Calculated properties

Within RPBE, PbReS2Se2 in #156 is found to have a density of electronic states g(E) within roughly 0.2 eV on either side of the Fermi level of 0.781 states/eV per atom.
rock-salt strontium telluride in #225 (-2.4% [001] uniaxial strain) was studied in HSE06 hybrid DFT, where its calculated Eg (direct) equals 3.130 eV. When unstrained SrTe (Fm-3m) is measured, the smallest direct gap is 3.6 eV (optical spectroscopy).